Simulation summary

GGA-PBE gives cubic perovskite HfO<sub>3</sub>Sr a lowest optical phonon at the zone centre (negative if imaginary) of -37.23 cm⁻¹.

GGA-PBEsol predicts that LuO<sub>3</sub>Y in P3m1 (under uniaxial strain of +0.8% in the [0001] direction) has a lowest optical phonon at the zone centre (negative if imaginary) of 121.3 cm⁻¹, a mean electronic relative permittivity of 4.433, a long-wavelength refractive index (mean over directions) of 2.106 and a birefringence (extraordinary less ordinary index) of -0.041.

PET-OMAD-S (machine-learned potential) gives Al<sub>3</sub>As<sub>7</sub>Ga<sub>2</sub>In<sub>2</sub> in I-4m2 a lowest optical phonon at the zone centre (negative if imaginary) of 39.24 cm⁻¹.

GGA-PBEsol gives Sr2ScNbO6 in Amm2 a lowest optical phonon at the zone centre (negative if imaginary) of 59.51 cm⁻¹, a mean electronic relative permittivity of 4.894 and a long-wavelength refractive index (mean over directions) of 2.212.

PET-OMAD-S (machine-learned potential) gives AlInN<sub>3</sub>Sc in P3m1 a lowest optical phonon at the zone centre (negative if imaginary) of 132.9 cm⁻¹.

GGA-PBE predicts that LuAlP2 in P3m1 has a lowest optical phonon at the zone centre (negative if imaginary) of 86.48 cm⁻¹.

rigid-ion Morse (force field) gives GeO<sub>8</sub>Si<sub>2</sub>Zr in P3m1 a lowest optical phonon at the zone centre (negative if imaginary) of -205.1 cm⁻¹.

GGA-PBE gives ordered InP<sub>0.25</sub>As<sub>0.75</sub> in Pmm2 a lowest optical phonon at the zone centre (negative if imaginary) of 47.31 cm⁻¹.

PET-OMat-S (machine-learned potential) gives Cu<sub>3</sub>Ru in P4/mmm a lowest optical phonon at the zone centre (negative if imaginary) of 108.7 cm⁻¹.

GGA-PBE predicts that ordered Cd<sub>0.5</sub>Hg<sub>0.5</sub>Se in Pmn2<sub>1</sub> has a lowest optical phonon at the zone centre (negative if imaginary) of 21.63 cm⁻¹.

PBE+D3(BJ) predicts that ordered AlSe<sub>0.5</sub>S<sub>0.5</sub> in P-6m2 (biaxially strained by -2.25% in the (0001) plane) has a lowest optical phonon at the zone centre (negative if imaginary) of 23.82 cm⁻¹, a mean electronic relative permittivity of 6.579, a long-wavelength refractive index (mean over directions) of 2.565 and a birefringence (extraordinary less ordinary index) of -0.359.

PET-OMat-S (machine-learned potential) gives CuCa2GaSe4 in I-42m a lowest optical phonon at the zone centre (negative if imaginary) of 51.65 cm⁻¹.

SevenNet-l3i5 (machine-learned potential) gives Sn2HfRuO6 in Fm-3m a lowest optical phonon at the zone centre (negative if imaginary) of -169.1 cm⁻¹.

PET-OMat-S (machine-learned potential) predicts that EuMnSb<sub>2</sub> in I4/mmm (remark: not the ground state) has a lowest optical phonon at the zone centre (negative if imaginary) of -31.88 cm⁻¹.

LDA predicts that InN<sub>3</sub>Sc<sub>2</sub> in P-3m1 (biaxially strained by +1% in the (0001) plane) has a lowest optical phonon at the zone centre (negative if imaginary) of 120.7 cm⁻¹ and a mean electronic relative permittivity of 9.544.

SevenNet-0+D3(BJ) (machine-learned potential) gives BiLiO<sub>6</sub>Sn<sub>2</sub> in P4/mmm a lowest optical phonon at the zone centre (negative if imaginary) of -253.0 cm⁻¹.

GGA-PBE predicts that ordered NaMg<sub>0.5</sub>Cd<sub>0.5</sub> in P6<sub>3</sub>/mmc (under uniaxial strain of +3% in the [1-100] direction) has a lowest optical phonon at the zone centre (negative if imaginary) of -37.81 cm⁻¹.

GGA-PBEsol gives NaCl-type OSr (under uniaxial strain of -1% in the [001] direction) a lowest optical phonon at the zone centre (negative if imaginary) of 198.6 cm⁻¹ and a mean electronic relative permittivity of 3.888. Experimentally, unstrained OSr (Fm-3m) has an electronic permittivity of 3.46.

PET-OMat-S (machine-learned potential) predicts that CoNi<sub>6</sub>Pt in Fm-3m has a lowest optical phonon at the zone centre (negative if imaginary) of 107.8 cm⁻¹.

r²SCAN predicts that wurtzite AlP in P6<sub>3</sub>mc (biaxially strained by +1% in the (0001) plane) has a lowest optical phonon at the zone centre (negative if imaginary) of 112.6 cm⁻¹.

r²SCAN predicts that InP in Pa-3 has a lowest optical phonon at the zone centre (negative if imaginary) of 60.59 cm⁻¹.

Tersoff (force field) predicts that wurtzite CSi (under uniaxial strain of -1% in the [0001] direction) has a lowest optical phonon at the zone centre (negative if imaginary) of 341.5 cm⁻¹.

GGA-PBEsol predicts that Li2InPb in Fm-3m has a lowest optical phonon at the zone centre (negative if imaginary) of 70.57 cm⁻¹.

LDA gives CaGaGeH in P3m1 (+2% biaxial (0001) strain at constant perpendicular cell length) a lowest optical phonon at the zone centre (negative if imaginary) of 141.4 cm⁻¹.